crystal; measured; method; atomic volume [Å3/atom]
face-centered cubic cobalt metal; volume 11.13 Å³/atom (diffraction); DFT (r2SCAN); 10.8